Simulation summary

formula  space group  case  experimental value  method  result
La₃Pd₄  R3̄, no. 148  (145̄0) face  -  r²SCAN+rVV10  vacuum work function 3.09 eV
lanthanum rhodate  Pnma, no. 62  -  band gap = 1.6 eV (perovskite, approximate value)  HSE06  calculated smallest direct gap 2.14 eV
TFE  P2₁/c, no. 14  -  -  r²SCAN+rVV10  magnetic moment 0.00 μ_B/atom
Mg₇CdZn₅₆O₆₄  Cm, no. 8  -  -  r²SCAN  magnetic moment 0.00 μ_B/atom
KTmBr4  C2/c  (110) surface  -  r²SCAN+rVV10  surface energy γ 0.09 J/m²
Zn15SnTa8N24  P1  -  -  r²SCANh  magnetic moment 0.00 μ_B/atom
Ti₂CoSi₂  C2/m, no. 12  -  -  r²SCAN  maximum local moment m_max 0.69 μ_B; net magnetization 0.00 T; absolute spin polarisation at the Fermi level 0.00 %; E(lowest non-FM order) − E(FM) -13 meV per magnetic atom
Ca₂Sn₃O₈  R3̄m, no. 166  -  -  r²SCAN+rVV10  G 56 GPa; Young modulus 145 GPa
rhombohedral antimony  R3̄m, no. 166  -  volume = 30.20 Å³/atom (diffraction)  r²SCAN  mean atomic volume 31.6 A^3/atom
BaMg₂Sb₂  P3̄m1, no. 164  -  -  an optimally tuned hybrid (PBE-based, with a spin-orbit correction)  calculated direct–fundamental bandgap difference (optimally tuned hybrid functional) 0.77 eV
Ti2Pd9Tl  P4/mmm  -  -  r²SCAN  mean atomic volume 15.4 A^3/atom
chromium metal  Pm3̄n, no. 223  -  -  OFR2  formation enthalpy 0.13 eV atom⁻¹
Al₂SiS  I4̄2d, no. 122  (211) face  -  r²SCAN  surface energy γ 0.89 J/m²
magnesium aluminum oxide  P2₁/c, no. 14  -  -  r²SCAN  ε_STH − ε_VBM 2.45 eV; self-trapping energy for holes 1.046 eV
Sc₄Ga₂O  I4/mmm, no. 139  -  -  r²SCAN+rVV10  formation enthalpy -1.37 eV atom⁻¹
Ba₂LaCu₂TaO₈  P4/mmm, no. 123  -  -  r²SCAN  G 79 GPa; Young modulus 200 GPa